First-principles data

When undoped BaGe2 (orthorhombic, Pnma) is measured, the band gap is 1.0 eV. Within hybrid DFT (HSE06), bismuth on the germanium site (site 1 of 3) in BaSi2-type barium digermanide (1 in 32) is found to have a theoretical width of the largest electronic gap close to E_F of 0.904 eV and a theoretical E_LUMO − E_HOMO of 0.000 eV.
Zirconium on the platinum site in pyrite-type platinum pernitride (1 in 8) was studied in PBE0, where its theoretical width of the largest electronic gap close to E_F equals 2.296 eV and its theoretical E_LUMO − E_HOMO equals 2.296 eV.
Within DFT (LDA), InGa3AlP5 (Imm2, #44) is found to have a theoretical width of the largest electronic gap close to E_F of 1.205 eV and a theoretical E_LUMO − E_HOMO of 1.205 eV.
Within hybrid DFT (HSE06), bromine on the sulfur site (site 2 of 3) in AlPS3Se (P1, #1) (1 in 18) is found to have a theoretical width of the largest electronic gap close to E_F of 1.319 eV, a theoretical E_LUMO − E_HOMO of 1.319 eV, a cell spin magnetic moment of 1 Bohr magnetons and a largest local magnetic moment (spin contribution) of 0.254 Bohr magnetons.
When MgZn2O3 (alloy, P63mc) is measured, the band gap is 3.99 eV (film, optical transmission). Within MS2, MgZn2O3 (P-3m1, #164) is found to have a theoretical width of the largest electronic gap close to E_F of 1.998 eV and a theoretical E_LUMO − E_HOMO of 1.998 eV.
Within hybrid DFT (HSE06), a neutral germanium-on-phosphorus antisite defect in NaGeP (P3m1, #156) (72-atom cell) is found to have a theoretical width of the largest electronic gap close to E_F of 0.550 eV, a cell spin magnetic moment of 1 Bohr magnetons and a largest local magnetic moment (spin contribution) of 0.142 Bohr magnetons.
Arsenic on the selenium site in Sc2SSe2 (Immm, #71) (10% As) was studied in HSE12s (remark: doubtful: the cell isn't fully relaxed), where its theoretical width of the largest electronic gap close to E_F equals 0.509 eV, its theoretical E_LUMO − E_HOMO equals 0.509 eV, its cell spin magnetic moment equals 1 Bohr magnetons and its largest local magnetic moment (spin contribution) equals 0.442 Bohr magnetons.
Within PBEsol0, a neutral gallium-site vacancy in CsGaSe2 (C2/c, #15) (32-atom cell) is found to have a theoretical width of the largest electronic gap close to E_F of 2.084 eV, a cell spin magnetic moment of 1 Bohr magnetons and a largest local magnetic moment (spin contribution) of 0.282 Bohr magnetons.